DFT results

Calculations on Mn2SeTe [R3m] (spins alternating (0001) planes) with HSEsol yield a maximum spin magnetic moment on a single atom of 4.294 μ_B. Calculations on ordered Ga$_{0.5}$Al$_{1.5}$O$_3$ [Cm, No. 8] (+1.2% [100]/[010] shear strain) with GGA-PBEsol yield an electron effective mass of 0.36 m_0. Calculations on ordered K$_{0.5}$Rb$_{0.5}$H [P4/mmm, No. 123] with GGA-PBEsol yield a C$_{13}$ of -2.74 GPa, a C$_{33}$ of 54.43 GPa, a C$_{44}$ of 5.43 GPa, a Poisson's ratio (Voigt–Reuss–Hill average) of 0.210, a polycrystalline longitudinal elastic wave velocity v$_l$ of 3.492 km/s and a polycrystalline transverse sound velocity of 2.115 km/s. Calculations on CdIr$_4$ [R$\bar{3}$m, No. 166] (biaxially strained by -0.75% in the (0001) plane) with vdW-DF yield a density of electronic states g(E) within roughly 0.2 eV on either side of the Fermi level of 0.982 states/eV per atom, a strain energy of 2.529 meV atom⁻¹ and an average in-plane stress (tensile positive) of -3.897 GPa. With PET-OMAD-S (machine-learned potential), we obtain for ferroelectric orthorhombic hafnium(IV) oxide (biaxially strained by -3.6% in the (001) plane) a strain energy of 45.38 meV atom⁻¹ and an average in-plane stress (tensile positive) of -19.38 GPa. Calculations on elemental selenium [Pmma, No. 51] (biaxially strained by -1.2% in the (100) plane) with DFT-LDA yield an average volume per atom of 21.2 Å³/atom. When unstrained Se (P21/c) is measured, the volume is 28.47 Å³/atom (173 K, diffraction). With HSE, we obtain for ordered Sn$_{0.25}$Si$_{0.75}$O$_2$ [Cmmm, No. 65] (Cmm2 ordering) (remark: doubtful: it includes the strain energy of another functional's geometry) an energy difference ΔE with respect to the Cmmm ordered configuration of 0.009 meV atom⁻¹. With GGA-PBEsol, we obtain for Zn$_4$W$_3$Nb$_3$ [Amm2, No. 38] a density of electronic states g(E) within roughly 0.2 eV on either side of the Fermi level of 0.401 states/eV per atom. Calculations on PtCu$_3$ [Fm$\bar{3}$m, No. 225] with EAM (force field) yield an average volume per atom of 12.0 Å³/atom. With PBE0, we obtain for ordered WSe$_{0.5}$Te$_{1.5}$ [P3m1, No. 156] (at 2 GPa) a calculated band-gap energy of 1.52 eV. Calculations on B5AlSb6 [P3m1] with r²SCAN yield a density of electronic states g(E) within roughly 0.4 eV on either side of the Fermi level of 0.075 states/eV per atom. Calculations on ordered Hf$_{0.5}$Zr$_{0.5}$SiO$_4$ [I$\bar{4}$m2, No. 119] (biaxially strained by +1.5% in the (001) plane) with DFT-LDA yield a strain along the (001) plane normal of -0.887 %. Calculations on RhTi [P$\bar{6}$m2, No. 187] with PET-OMAD-S (machine-learned potential) yield an average volume per atom of 14.6 Å³/atom. In the lab, RhTi (P4/mmm) shows a volume of 14.60 Å³/atom (diffraction). With GGA-PBE, we obtain for SnMn$_3$C [Pm$\bar{3}$m, No. 221] (biaxially strained by -1% in the (001) plane) a total magnetic moment per atom of 0.62 Bohr magnetons per atom. Measurements on unstrained SnMn3C (perovskite, Pm-3m) find a saturation moment per atom of 0.42 μB (ferromagnetic, per Mn atom). With GGA-PBE, we obtain for CoFe$_2$Mn [R$\bar{3}$m, No. 166] (uniaxial [11$\bar{2}$0] strain of -2%) (remark: doubtful) a total magnetic moment per atom of 0.93 Bohr magnetons per atom. Calculations on calcium zirconium trioxide [P3m1, No. 156] (biaxially strained by +2% in the (0001) plane) with GGA-PBE yield a wavenumber of the lowest-lying optical phonon at the Brillouin zone centre (negative if imaginary) of 155.1 cm-1, a ⟨ε$_∞$⟩ of 4.615, a polarization-averaged long-wavelength refractive index of 2.148 and a double refraction (n$_e$ − n$_o$) of -0.080. In the lab, unstrained CaZrO3 (orthorhombic perovskite, Pnma) shows a refractive index of 2.05 (at 589 nm, least principal value).